{"compound": "LaBi2O4Br", "space_group": "P4/mmm", "method": "PBEsol", "remark": "doubtful", "lattice thermal conductivity in the c direction at 300 K [W m-1 K-1]": 1.093}
{"compound": "2H-tungsten(IV) selenide", "method": "rVV10", "remark": "doubtful", "lattice thermal conductivity in the c direction at 300 K [W m-1 K-1]": 2.793, "measured": "thermal conductivity = 2.45 W/(m K) (along c, 295 K, time-domain thermoreflectance)"}
{"compound": "HgCdSSe", "space_group": "R3m", "method": "PBEsol", "remark": "doubtful: two programs disagree under PBEsol", "lattice thermal conductivity in the c direction at 300 K [W m-1 K-1]": 1.998}
{"compound": "KLi2BN2", "space_group": "I4/mmm", "method": "PBEsol", "remark": "doubtful: two programs disagree under PBEsol", "lattice thermal conductivity in the c direction at 300 K [W m-1 K-1]": 2.966}
{"compound": "InGa4Al2P7", "space_group": "R3m", "method": "r2SCAN", "remark": "doubtful", "lattice thermal conductivity in the c direction at 300 K [W m-1 K-1]": 22.58}
{"compound": "Sr3BN3", "space_group": "P4/mmm", "method": "r2SCAN", "remark": "doubtful", "lattice thermal conductivity in the c direction at 300 K [W m-1 K-1]": 3.397}
{"compound": "In7P3As4", "space_group": "R3m", "method": "PBEsol", "remark": "doubtful", "lattice thermal conductivity in the c direction at 300 K [W m-1 K-1]": 16.48}
{"compound": "BeZn3Se3Te", "space_group": "P3m1", "method": "PBEsol", "remark": "doubtful", "lattice thermal conductivity in the c direction at 300 K [W m-1 K-1]": 7.035}
{"compound": "NbNO", "space_group": "I41md", "method": "r2SCAN", "remark": "doubtful: two programs disagree under PBEsol", "lattice thermal conductivity in the c direction at 300 K [W m-1 K-1]": 4.873}
{"compound": "magnesium diiodide (MgI2)", "space_group": "R-3m", "method": "rev-vdW-DF2", "remark": "doubtful", "lattice thermal conductivity in the c direction at 300 K [W m-1 K-1]": 0.640}
{"compound": "Ca2SCl2", "space_group": "R-3m", "method": "r2SCAN+D3(BJ)", "remark": "doubtful", "lattice thermal conductivity in the c direction at 300 K [W m-1 K-1]": 1.476}
{"compound": "Lu2Sc2InN5", "space_group": "R3m", "method": "r2SCAN", "remark": "doubtful", "lattice thermal conductivity in the c direction at 300 K [W m-1 K-1]": 6.003}
{"compound": "ordered Mg0.5Cd0.5O", "space_group": "R3m", "method": "PBEsol", "remark": "doubtful: two programs disagree under PBEsol", "lattice thermal conductivity in the c direction at 300 K [W m-1 K-1]": 13.83}
{"compound": "InGa3Sb2As2", "space_group": "R3m", "method": "r2SCAN", "remark": "doubtful", "lattice thermal conductivity in the c direction at 300 K [W m-1 K-1]": 13.32}
{"compound": "InGaAl4N6", "space_group": "P3m1", "method": "PBEsol", "remark": "doubtful", "lattice thermal conductivity in the c direction at 300 K [W m-1 K-1]": 33.71}
{"compound": "wurtzite ZnSe", "space_group": "P63mc", "method": "r2SCAN", "remark": "doubtful: two programs disagree under PBEsol", "lattice thermal conductivity in the c direction at 300 K [W m-1 K-1]": 18.39, "measured": "ZnSe (F-43m): thermal conductivity = 19 W/(m K) (300 K)"}